Crystal; Symmetry; System; Method; Remark; Result; experimental value
monoclinic FeGeO3; C2/c, #15; +1.5% biaxial strain in the (001) plane; DFT-PBE; -; volume 13 Å³ per atom; unstrained FeGeO3 (C2/c): volume 11.36 Å³/atom (diffraction)
ferroelectric orthorhombic HfO2; -; -; GW (G0W0 from PBE); -; calculated band gap 6.0 eV; HfO2 (phase not stated): band gap 5.6 eV
trigonal MgCd2SeTe2; P3m1, #156; -1.6% uniaxial strain along [1-100]; HSE06@PBE; -; calculated band gap 1.6 eV; -
monoclinic ScCu2AlO4; C2/m, #12; -; mBJ; -; calculated band gap 2.2 eV; -
diamond cubic Si; -; -; GW (G0W0 from PBE); -; calculated smallest direct gap 3.182 eV; smallest direct gap 3.4 eV (298 K, at Γ)
orthorhombic Pt2SnSi; Pmc2_1, #26; -; DFT-PBE; -; formation energy -0.5 eV per atom; -
3R-CuRhO2; -; -; PET-OMAD-S (machine-learned potential); -; volume 12 Å³ per atom; volume 11.71 Å³/atom (diffraction)
BaPbZr2O6; Cm; -; DFT (LDA); -; formation energy -3.2 eV per atom; -
TiGe2O6; C2; -; DFT-PBE; -; volume 16 Å³ per atom; -
cubic Ba2TiSnO6; Fm-3m, #225; +2.4% biaxial strain in the (001) plane; PET-OMat-S (machine-learned potential); -; lowest optical phonon at the zone centre (negative if imaginary) 105.7 cm⁻¹; -
Li2MnV3O8; P63mc; -; DFT (r2SCAN); doubtful: it includes the strain energy of another functional's geometry; formation energy -2.5 eV per atom; -
delta-MoN; P63mc; +1% uniaxial strain along [0001]; DFT-PBE; doubtful; energy relative to the unstrained cell 1.739 meV/atom; -
tetragonal Pb2HfTiO6; P4/mmm, #123; at 20 GPa; DFT-PBEsol; -; change in volume -8.624 %; -
Fe2Sb; P4/nmm; -; rVV10; not the ground state; volume 16 Å³ per atom; -
rhombohedral PdAg4Cd2Zn; R-3m, #166; -; MACE-MPA-0 (machine-learned potential); -; lowest optical phonon at the zone centre (negative if imaginary) 42.70 cm⁻¹; -
orthorhombic TaMo3S8; Imm2, #44; -1% uniaxial strain along [010]; PBE+D3(BJ); -; "lattice constant a 3.192 Å; lattice constant b 23.65 Å; lattice constant c 5.532 Å; density 5.767 g/cm³; mean distance to the nearest neighbour 2.409 Å; shortest distance from Mo to its first shell of neighbours 2.405 Å"; -
orthorhombic SnGeSi2O8; Pmmm, #47; -; rigid-ion Morse (force field); -; volume 9 Å³ per atom; -
trigonal Ga2NAs; P3m1, #156; on the lattice of Ga2NP; SCAN; -; density of states within about 0.2 eV of the Fermi level 0.100 states/eV per atom; -
tetragonal SnSi4Ge5; I-4, #82; -1.6% uniaxial strain along [001]; DFT (r2SCAN); -; "hole mass (harmonic mean over directions) 0.150 m_e; energy relative to the unstrained cell 2.030 meV/atom; uniaxial stress, positive in tension -1.712 GPa"; -
cubic V6GaSi; Pm-3, #200; -; vdW-DF-cx; -; "density of states within about 0.2 eV of the Fermi level 1.589 states/eV per atom; spin polarisation near the Fermi level -10.99 %; largest spin moment on one atom 0.198 μB"; -
tetragonal Sc3Ta2N3O4; I-4m2, #119; -; DFT (r2SCAN); -; volume 12 Å³ per atom; -
cubic LaIn3; Pm-3m, #221; -; DFT-PBE; -; volume 28 Å³ per atom; -
wurtzite AlAs; -; -; DFT (LDA); -; calculated band gap 1.7 eV; AlAs (cubic, F-43m): band gap 2.16 eV (indirect)
monoclinic Ge2Si3; Cm, #8; at 3 GPa; GLLB-SC; -; mean electron effective mass 0.25 electron masses; -
W4S5Se3; P3m1; -3% biaxial strain in the (0001) plane; PET-OMAD-S+D3(BJ) (machine-learned potential); -; "energy relative to the unstrained cell 31.02 meV/atom; mean in-plane stress, positive in tension -9.958 GPa"; -
rhombohedral GaF3; R-3c, #167; on the lattice of AlF3; DFT-PBEsol; without LO-TO splitting; highest zone-center phonon frequency 655 cm⁻¹; -
Mo6SbS8; R-3; +1.5% biaxial strain in the (0001) plane; GFN1-xTB (tight binding); -; calculated band gap 0.0 eV; -
monoclinic WMo3O12; Pm, #6; +2.4% biaxial strain in the (001) plane; r2SCAN+rVV10; without LO-TO splitting; highest zone-center phonon frequency 1057 cm⁻¹; -
orthorhombic W3Mo2; Fmmm, #69; -; EAM (force field); -; volume 16 Å³ per atom; -
Al4Ga4P5As3; Cm; -; GFN1-xTB (tight binding); -; elastic Debye temperature 366.6 K; -
hexagonal Fe2GeSi; P-6m2, #187; -; DFT (LDA); -; net magnetic moment 0.5 μB per atom; FeSi0.5Ge0.5 (alloy, P213): saturation moment per atom 0.1 μB (polycrystal, spontaneous moment)
monoclinic ZrGe2SiTe8; C2/m, #12; -; DFT (LDA); -; mean distance from the Te site to its 3 nearest neighbours 2.854 Å; -